Simulation summary

Q: What does MACE-MPA-0 (machine-learned potential) give for Sc2TiO5 [Cmcm]?
A: The lowest optical phonon at the zone centre (negative if imaginary) is 86.32 cm⁻¹.

Q: What does GGA-PBEsol give for Ti3Pd4 [I4/mmm]?
A: The lowest optical phonon at the zone centre (negative if imaginary) is 81.20 cm⁻¹.

Q: What does DFT-LDA give for RuIr3Co4 [C2/m] (spins parallel)?
A: The volume is 12.0 Å³/atom.

Q: What does DFT-LDA give for YAlN2 [C2/m]?
A: The mean electron effective mass is 0.31 m_e.

Task: estimate the PET-MAD-S 1.6 (machine-learned potential) result for SrGeF [R-3m].
Answer: elastic constant C44 39.66 GPa, Poisson's ratio (Hill average) 0.247, longitudinal speed of sound in a polycrystal 4.773 km/s, transverse speed of sound in a polycrystal 2.765 km/s and elastic Debye temperature 332.4 K

Q: What does TM give for Cu3Mo13 [Amm2]?
A: The density of states within about 0.4 eV of the Fermi level is 0.816 states/eV per atom.

Q: What does EAM (force field) give for W3Au [Pm-3n] (-0.8% uniaxial strain along [111])?
A: The energy relative to the unstrained cell is 0.970 meV/atom and the uniaxial stress, positive in tension is -2.272 GPa.

Task: estimate the SG4 result for SrSn3Ti4O12 [Amm2] (-1% uniaxial strain along [010]) (remark: doubtful).
Answer: hole mass (harmonic mean over directions) 0.841 m_e

Q: What does HSE give for Ta3Ru4Ti [I4/mmm]?
A: The calculated band gap is 0.00 eV.

Q: What does DFT-LDA give for Co4MgIn3 [P4/mmm]?
A: The density of states within about 0.2 eV of the Fermi level is 0.605 states/eV per atom.

Task: estimate the r²SCAN result for MnFe3PtNi3 [Imm2].
Answer: formation energy -0.19 eV/atom

Q: What does GGA-PBEsol give for LaNiGa5 [P4/mmm]?
A: The density is 7.105 g/cm³, the mean distance to the nearest neighbour is 2.652 Å, the lattice constant a is 4.289 Å, the lattice constant c is 6.939 Å and the mean distance from the La site to its 14 nearest neighbours is 3.112 Å.

Task: estimate the HISS result for C3H3N7S3 [P-1] (at 1.5 GPa) (remark: doubtful).
Answer: mean electron effective mass 1.14 m_e

Q: What does HSE give for MnPt3O6 [Cmmm] (remark: not the ground state)?
A: The largest spin moment on one atom is 4.487 μB.

Task: estimate the WC result for antiperovskite Ca3SnO (+0.75% uniaxial strain along [111]).
Answer: volume 22.0 Å³/atom
Experimentally, unstrained Ca3SnO (Pm-3m) has a volume of 22.59 Å³/atom (diffraction).

Task: estimate the HSE result for InS (indium monosulfide) [I4/mmm] (at 1.5 GPa).
Answer: change in volume -2.129 %